First-principles data

| compound | symmetry | case | functional | result | experimental value |
|---|---|---|---|---|---|
| cadmium germanium phosphide chalcopyrite | - | temperature: 300, bands: hse06, carriers: holes, doping: 19 | AMSET (r²SCAN's bands fitted to HSE06's, with spin-orbit coupling) | mobility of holes at 300 K by AMSET 394 cm²/(V s); mobility of holes at 300 K by AMSET along the second-best axis 263 cm²/(V s); share of polar phonons in the pure crystal's scattering of holes at 300 K 92 %; rate at which polar phonons scatter holes in the pure crystal at 300 K 11.6 per ps; mobility with 10¹⁹ holes per cm³ at 300 K by AMSET 174 cm²/(V s); conductivity with 10¹⁹ holes per cm³ at 300 K by AMSET 279 S/cm | hole mobility 25 cm²/(V s) (chalcopyrite, 300 K) |
| In2GeS | I-42d | - | AMSET without the carriers' screening of phonons (r²SCAN's bands fitted to HSE06's, with spin-orbit coupling) | mobility of holes at 300 K by AMSET 41 cm²/(V s); peak power factor with holes at 300 K by AMSET 29.5 μW/(cm K²); Seebeck coefficient with 10¹⁹ holes per cm³ at 300 K by AMSET 418 μV/K; peak figure of merit with holes at 300 K for an assumed lattice 0.54; mobility of holes at 300 K by AMSET along the second-best axis 42 cm²/(V s); rate at which polar phonons scatter holes in the pure crystal at 300 K 38.4 per ps | - |
| chalcopyrite silver indium telluride | - | - | AMSET without the carriers' screening of phonons (r²SCAN's bands fitted to HSE06's, with spin-orbit coupling) | mobility of holes at 300 K by AMSET 115 cm²/(V s); peak power factor with holes at 300 K by AMSET 10.1 μW/(cm K²); Seebeck coefficient with 10¹⁹ holes per cm³ at 300 K by AMSET 253 μV/K; peak figure of merit with holes at 300 K for an assumed lattice 0.24; mobility of holes at 300 K by AMSET along the second-best axis 103 cm²/(V s); rate at which polar phonons scatter holes in the pure crystal at 300 K 31.7 per ps | hole mobility 5.83 cm²/(V s) (polycrystal, 96% dense, 5.2e+16 carriers per cm³, 295 K, Hall mobility, Hall effect) |
| SrBiO3 | No. 14 | temperature: 300, bands: hse06, carriers: holes, doping: 19 | AMSET without the carriers' screening of phonons (r²SCAN's bands fitted to HSE06's, with spin-orbit coupling) | mobility of holes at 300 K by AMSET 22 cm²/(V s); mobility of holes at 300 K by AMSET along the second-best axis 30 cm²/(V s); share of polar phonons in the pure crystal's scattering of holes at 300 K 94 %; rate at which polar phonons scatter holes in the pure crystal at 300 K 89.1 per ps; mobility with 10¹⁹ holes per cm³ at 300 K by AMSET 18 cm²/(V s); conductivity with 10¹⁹ holes per cm³ at 300 K by AMSET 29 S/cm | - |
| Sc2GeTe4 | No. 12 | temperature: 300, bands: hse06, carriers: holes, doping: 19 | AMSET without the carriers' screening of phonons (r²SCAN's bands fitted to HSE06's, with spin-orbit coupling) | mobility of holes at 300 K by AMSET 37 cm²/(V s); mobility of holes at 300 K by AMSET along the second-best axis 35 cm²/(V s); share of polar phonons in the pure crystal's scattering of holes at 300 K 98 %; rate at which polar phonons scatter holes in the pure crystal at 300 K 81.9 per ps; mobility with 10¹⁹ holes per cm³ at 300 K by AMSET 34 cm²/(V s); conductivity with 10¹⁹ holes per cm³ at 300 K by AMSET 55 S/cm | - |
| β-gallium(II) sulfide | - | temperature: 300, carriers: holes, doping: 19 | AMSET in r²SCAN | mobility of holes at 300 K by AMSET 67 cm²/(V s); Seebeck coefficient with 10¹⁹ holes per cm³ at 300 K by AMSET 302 μV/K; peak power factor with holes at 300 K by AMSET 9.6 μW/(cm K²) | hole mobility 5 cm²/(V s) (single crystal, 298 K, Hall mobility, p-type, under illumination, photo-Hall effect) |
| Ba2CuScO4 | No. 123 | - | AMSET without the carriers' screening of phonons (r²SCAN's bands fitted to HSE06's, with spin-orbit coupling) | mobility of holes at 300 K by AMSET 6 cm²/(V s); peak power factor with holes at 300 K by AMSET 3.6 μW/(cm K²); Seebeck coefficient with 10¹⁹ holes per cm³ at 300 K by AMSET 325 μV/K; peak figure of merit with holes at 300 K for an assumed lattice 0.10; mobility of holes at 300 K by AMSET along the second-best axis 5 cm²/(V s); rate at which polar phonons scatter holes in the pure crystal at 300 K 167.1 per ps | - |
| AgZnGaS3 | No. 9 | temperature: 300, bands: hse06, carriers: holes, doping: 19 | AMSET without the carriers' screening of phonons (r²SCAN's bands fitted to HSE06's, with spin-orbit coupling) | mobility of holes at 300 K by AMSET 17 cm²/(V s); mobility of holes at 300 K by AMSET along the second-best axis 8 cm²/(V s); share of polar phonons in the pure crystal's scattering of holes at 300 K 93 %; rate at which polar phonons scatter holes in the pure crystal at 300 K 79.0 per ps; mobility with 10¹⁹ holes per cm³ at 300 K by AMSET 9 cm²/(V s); conductivity with 10¹⁹ holes per cm³ at 300 K by AMSET 15 S/cm | - |
| YCu2ScTe4 | No. 10 | - | AMSET without the carriers' screening of phonons (r²SCAN's bands fitted to HSE06's, with spin-orbit coupling) | mobility of holes at 300 K by AMSET 146 cm²/(V s); peak power factor with holes at 300 K by AMSET 6.5 μW/(cm K²); Seebeck coefficient with 10¹⁹ holes per cm³ at 300 K by AMSET 171 μV/K; peak figure of merit with holes at 300 K for an assumed lattice 0.13; mobility of holes at 300 K by AMSET along the second-best axis 103 cm²/(V s); rate at which polar phonons scatter holes in the pure crystal at 300 K 41.6 per ps | - |
| ilmenite-type CuVO3 | R-3 | temperature: 300, carriers: holes, doping: 19 | AMSET, without screening, in r²SCAN+U with spin-orbit coupling | mobility of holes at 300 K by AMSET 3 cm²/(V s); Seebeck coefficient with 10¹⁹ holes per cm³ at 300 K by AMSET 549 μV/K | - |
| BeSnP2 | I-42d | temperature: 300, carriers: holes, doping: 19 | AMSET in r²SCAN with spin-orbit coupling | mobility of holes at 300 K by AMSET 275 cm²/(V s); Seebeck coefficient with 10¹⁹ holes per cm³ at 300 K by AMSET 281 μV/K; peak power factor with holes at 300 K by AMSET 32.5 μW/(cm K²) | - |
| Ca4As2S | I-42d | - | AMSET without the carriers' screening of phonons (r²SCAN's bands fitted to HSE06's, with spin-orbit coupling) | mobility of holes at 300 K by AMSET 37 cm²/(V s); peak power factor with holes at 300 K by AMSET 2.7 μW/(cm K²); Seebeck coefficient with 10¹⁹ holes per cm³ at 300 K by AMSET 205 μV/K; peak figure of merit with holes at 300 K for an assumed lattice 0.07; mobility of holes at 300 K by AMSET along the second-best axis 44 cm²/(V s); rate at which polar phonons scatter holes in the pure crystal at 300 K 84.4 per ps | - |